monazite-type yttrium orthophosphate | DFT (r2SCAN) | volume 11.3 Å3/atom [expt.: YPO4 (I41/amd): volume 11.94 Å³/atom (diffraction)]
hexagonal beta-copper thiocyanate | DFT (r2SCAN) | volume 17.0 Å3/atom [expt.: CuSCN (Pbca): volume 16.53 Å³/atom (diffraction)]
LS2 (space group Ccc2) | DFT (r2SCAN) | volume 11.3 Å3/atom [expt.: volume 11.23 Å³/atom (293 K, diffraction)]
H2Li2Pd (space group I4/mmm) | DFT (r2SCAN) | volume 9.8 Å3/atom
MnS6Ti2 (space group P-3m1) | r2SCAN+rVV10 | volume 18.9 Å3/atom
Cu2MgSiSe2S2 (space group Fmm2) | DFT (r2SCAN) | volume 20.2 Å3/atom
F6PtSr (space group P-31c) | DFT (r2SCAN) | volume 15.7 Å3/atom
BaHf(AsO4)2 (space group C2/m) | DFT (r2SCAN) | volume 15.9 Å3/atom
CeClTe (space group P4/nmm) | r2SCAN+rVV10 | volume 27.6 Å3/atom
Se2Ti3 (space group I4/mmm) | r2SCAN+rVV10 | volume 18.6 Å3/atom
AgBa2F8 (space group Immm) | DFT (r2SCAN) | volume 15.3 Å3/atom
CaF6NiZn (space group P4_2nm) | r2SCAN+U | volume 12.7 Å3/atom
K3O8P2Tb (space group P2_1/m) | DFT (r2SCAN) | volume 13.9 Å3/atom [expt.: volume 14.01 Å³/atom (293 K, diffraction)]
C3S (space group P6_3mc) | DFT (r2SCAN) | volume 13.6 Å3/atom [expt.: Ca3SiO5 (Cm): volume 13.36 Å³/atom (diffraction)]
SrMoF7 (space group P21) | r2SCAN+U | volume 12.9 Å3/atom
B2F2O3Pb (space group P31m) | DFT (r2SCAN) | volume 10.5 Å3/atom
cubic CsFeO2 | r2SCAN+U | volume 19.4 Å3/atom
ordered Hf0.5Ti0.5S3 (space group Pm) | r2SCAN+rVV10 | volume 19.6 Å3/atom
Co(BF4)F (space group C2/c) | r2SCAN+U | volume 12.8 Å3/atom
usovite-type Ba2CaCr2CuF14 | r2SCAN+U | volume 13.5 Å3/atom [expt.: volume 13.40 Å³/atom (diffraction)]
24R-carborundum | DFT (r2SCAN) | volume 10.3 Å3/atom [expt.: volume 10.37 Å³/atom (24-layer polytype, diffraction)]
tusionite (B2MnO6Sn) | r2SCAN+U | volume 10.1 Å3/atom [expt.: volume 10.15 Å³/atom (diffraction)]
strontium pyrosulfate (space group P-1) | DFT (r2SCAN) | volume 18.9 Å3/atom
Ti3WN4 (space group Pm-3m) | DFT (r2SCAN) | volume 9.6 Å3/atom
BaS3Ta (space group P6_3/mmc) | DFT (r2SCAN) | volume 23.7 Å3/atom [expt.: volume 23.31 Å³/atom (diffraction)]
Cu2F2SeSr2Te (space group P4mm) | DFT (r2SCAN) | volume 19.4 Å3/atom
InO9V3 (space group C2/c) | DFT (r2SCAN) | volume 16.7 Å3/atom
CoF6Ti (space group R-3) | r2SCAN+U | volume 13.1 Å3/atom
stibioclaudetite (AsO3Sb) (space group P2_1/c) | r2SCAN+rVV10 | volume 15.9 Å3/atom [expt.: volume 16.22 Å³/atom (diffraction)]
Zr7O8N4 (space group P1) | DFT (r2SCAN) | volume 12.2 Å3/atom
Rb2Co(H2P2O7)2·2H2O (space group P-1) | r2SCAN+U | volume 12.0 Å3/atom
BaTa2O3(AsO4)2 (space group R-3m) | DFT (r2SCAN) | volume 15.5 Å3/atom